DFT results

With DFT-PBEsol, we obtain for hexagonal Ti$_{3}$Se$_{4}$ (P6$_{3}$/m, hexagonal) a heat of formation of -1.3 eV atom⁻¹.
Calculations on rhombohedral HgCd$_{7}$S$_{16}$ (R$\bar{3}$, rhombohedral) (temperature: 900, bands: hse06, carriers: electrons, doping: 19) with phonons at Γ and the response to a field (r²SCAN+rVV10) yield a static permittivity entered in the AMSET transport calculation of 14.0 and an effective polar optical phonon energy of 23 meV.
With r²SCAN+rVV10, we obtain for rhombohedral bismuth(III) sulfide (R$\bar{3}$m, rhombohedral) a cell volume per atom of 26 Å³ per atom. Experiment gives Bi2S3 (Pnma) a volume of 24.91 Å³/atom (diffraction).
With DFT-r2SCAN, we obtain for a (041)-oriented surface of orthorhombic TaW$_{2}$B (Cmcm, orthorhombic) a surface energy σ of 3.4 J/m2.
Calculations on tetragonal WMoO$_{4}$ (P$\bar{4}$2$_{1}$m, tetragonal) with Boltzmann equation in r²SCAN+U (remark: without scattering by spins) yield a lattice thermal conductivity anisotropy κ$_{max}$/κ$_{min}$ at 300 K (r2SCAN+U, BTE) of 1.03, a r2SCAN+U BTE phonon thermal conductivity κ$_{ph}$ in the direction of poorest heat conduction at 300 K of 30.08 W/mK and an average κ$_{lat}$ (r2SCAN+U, 300 K) of 30.7 W/mK.
Calculations on MnPdPt2O6 (P1) with r²SCAN+U yield a maximum magnetic moment on an individual atom of 3.99 μ_B and a μ$_{0M}$ of 0.49 T.
Calculations on monoclinic beryllium silicate (Pc, monoclinic) (temperature: 300, grain: 20) with DFT-r2SCAN yield a lattice thermal conductivity κ$_{L}$ in the c direction at 300 K from the phonon BTE with the r2SCAN functional of 95.36 W/mK.
Calculations on a (110)-oriented surface of cubic Mg$_{4}$P$_{6}$N$_{12}$Te (I$\bar{4}$3m, cubic) with DFT-r2SCAN yield an ionisation energy of 5.2 eV.
Calculations on a (11$\bar{2}$0)-oriented surface of hexagonal YMgSi (P6$_{3}$/mmc, hexagonal) with DFT-r2SCAN yield a surface energy σ of 1.1 J/m2.
Calculations on a (111)-oriented surface of tetragonal Sc$_{4}$Ru$_{2}$ZnAl (P4/mmm, tetragonal) with DFT-r2SCAN yield a WF of 3.6 eV.
With r²SCAN+rVV10, we obtain for HfZrS6 (Pm) (temperature: 300) a κ$_{L}$ along the highest-κ direction at 300 K (r2SCAN, BTE) of 21.46 W/mK, a mean κ$_{lat}$ at 300 K with no phonon–isotope scattering (r2SCAN phonon BTE) of 11.20 W/mK, a r2SCAN BTE 4ph share of heat-carrying phonon scattering at T = 300 K of 9.0 %, a phonon MFP at 50% of cumulative κ$_{L}$ at 300 K from the Boltzmann transport equation with r2SCAN of 73.8 nm, a phononic thermal conductivity κ$_{ph}$ parallel to the crystallographic a axis at 300 K from the BTE at the r2SCAN level of 10.16 W/mK and a BTE-calculated b-direction phonon thermal conductivity κ$_{ph}$ at 300 K in r2SCAN of 21.46 W/mK.
Calculations on triclinic Lu$_{4}$HfGe$_{2}$O$_{12}$ (P$\bar{1}$, triclinic) with DFT-HSE06 yield a heat of formation of -3.0 eV atom⁻¹.
With r²SCAN, with independent particles, we obtain for monoclinic Zr$_{2}$OsPtSb$_{2}$ (P2$_{1}$/m, monoclinic) a film k at 365 nm of 2.46 and a film refractive index at 365 nm of 3.11.
With HSE06 with spin-orbit coupling, we obtain for rhombohedral PbBi$_{2}$Te$_{2}$Se$_{2}$ (R$\bar{3}$m, rhombohedral) a bandgap calculated using HSE06 with SOC of 0.41 eV, an E$_{inv}$ (HSE06, negative for inverted bands) of -0.47 eV and a topologically nontrivial band gap calculated with HSE06 of 0.41 eV.
Calculations on YOsBeB (Pna21) with DFT-r2SCAN yield a magnetic moment of 0.0 μB per atom.
Calculations on a (112)-oriented surface of tetragonal NbBO$_{4}$ (I4$_{1}$/amd, tetragonal) with DFT-r2SCAN yield a surface energy σ of 1.0 J/m2.
With r²SCAN+U, with independent particles, we obtain for cubic MoReO$_{6}$ (Fm$\bar{3}$m, cubic) a film k at 248 nm of 2.19 and a film refractive index at 248 nm of 1.03.
Calculations on monoclinic Bi$_{4}$Se$_{5}$S (C2/m, monoclinic) with DFT-HSE06 yield a computed smallest valence-to-conduction band separation at the same k-point of 0.76 eV.
With DFT-r2SCAN, we obtain for a (312)-oriented surface of tetragonal ZrNb$_{9}$ (P4/m, tetragonal) a surface energy σ of 2.4 J/m2.
With PBEsol+U, we obtain for K5MnZrNbO5F6 (P-421m) an ε(0) of 29.
With AMSET without the carriers' screening of phonons (r²SCAN's bands fitted to HSE06's, with spin-orbit coupling), we obtain for tetragonal Ba$_{4}$BiNSe (I4mm, tetragonal) (temperature: 600, bands: hse06, carriers: holes, doping: 19) an AMSET-predicted Seebeck coefficient α at n$_{h}$ = 10¹⁹ cm⁻³ and T = 600 K of 312 μV/K, a (S²σ)_max for hole doping (AMSET, T = 600 K) of 3.0 μW/(cm K²), a maximum p-type power factor along the best axis at 600 K from AMSET of 4.4 μW/(cm K²), a p-type power factor anisotropy at 600 K (AMSET, best-axis peak over worst-axis value at the same doping) of 28.7 and a peak p-type ZT at 600 K with an assumed lattice thermal conductivity of 0.16.
With DFT-r2SCAN, we obtain for a (11$\bar{2}$3)-oriented surface of hexagonal Hf$_{2}$Mo$_{3}$Si (P6$_{3}$/mmc, hexagonal) a surface energy σ of 2.6 J/m2.
Calculations on tetragonal BaAg$_{2}$GeS$_{4}$ (I$\bar{4}$2m, tetragonal) with DFT-HSE06 yield a computed smallest valence-to-conduction band separation at the same k-point of 2.16 eV.
Calculations on rhombohedral In$_{6}$MoO$_{12}$ (R$\bar{3}$, rhombohedral) with DFT-HSE06 yield a computed band gap E$_{g}$ of 3.7 eV.